Sc3B2N5 in #119; MGGAC; computed band gap 1.17 eV
Sb2S2Se in #166; rev-vdW-DF2; elastic stiffness c13 20.86 GPa; elastic stiffness c33 39.59 GPa; elastic stiffness c44 24.27 GPa; νH 0.237
ordered Hg0.25Cd0.75S0.875Se0.125 in #156; r2SCAN; formation energy from the elements -0.64 eV atom⁻¹
SnPt2SSe5 in P3m1; HSE06+D3; V/N 22.3 Å3/atom
C22H17N in #5, under an applied pressure of 2 GPa; HSE06+D3; unit cell dimension a 10.63 angstrom; b-axis lattice constant 11.29 angstrom; c 5.708 angstrom; crystal density 1.436 g/cm3; mean NN distance 1.125 angstrom; minimum first-shell coordination distance d_min of H 1.077 angstrom
ordered MoVS0.5Te3.5 in #156; TASK; magnetization M 0.18 μB per atom
Mn2N in #162; r2SCAN; V/N 10.0 Å3/atom
PtMnS2 in #166; PBEsol; magnetization M 0.47 μB per atom
Pb4ZnS5 in #166; MACE-MPA-0 (machine-learned potential); V/N 24.8 Å3/atom
Nb2Sr2O7 in #36, under uniaxial strain of -0.8% in the [001] direction; PET-OMat-S (machine-learned potential); V/N 14.4 Å3/atom [expt.: unstrained Nb2Sr2O7 (Cmc21): volume 13.58 Å³/atom (diffraction)]
Mn2S3 in #167, under an applied pressure of 1.5 GPa; LDA; magnetization M 0.00 μB per atom
RhAgGeS4 in #74; WC; formation energy from the elements -0.46 eV atom⁻¹
CdLuCsS3 in #63; SCAN; computed smallest valence-to-conduction band gap at the same k-point 3.230 eV
TaPtS2Te2 in #156; HSE06+D3(BJ); computed band gap 0.00 eV
LaCu3As2 in P-3m1; RPA@r2SCAN; formation energy from the elements -0.60 eV atom⁻¹
ordered Sn0.25Ge0.75Se0.75Te0.25 in #6, +1.2% isotropic strain within the (001) plane; r2SCAN+rVV10; average electron effective mass 0.25 m0